Calculated properties

According to optB88-vdW, orthorhombic GdSi (Pnma) has an atomic volume of 22.4 Å3/atom. In experiments on it, the volume is 22.12 Å³/atom (diffraction).
At the B3LYP level, rock-salt VN (Fm$\bar{3}$m) shows a rigidity modulus μ of the isotropic aggregate of 179 GPa, a polycrystalline Young's modulus E of 434 GPa and a ν (polycrystalline) of 0.209. Measurements on it find a shear modulus of 159 GPa (isotropic average) and a Young's modulus of 380 GPa (cubic, 298 K). Measurements on VN (Fm-3m) find a Poisson's ratio of 0.256 (film, VRH average of measured elastic constants).
According to B3LYP, rock-salt ThC (Fm$\bar{3}$m) has an atomic volume of 19.9 Å3/atom.
According to MS2, orthorhombic LuNiSi$_{3}$ (Cmmm) has a cell length a of 3.863 Å, a unit-cell edge length b of 20.706 Å and a c-axis lattice parameter of 3.865 Å.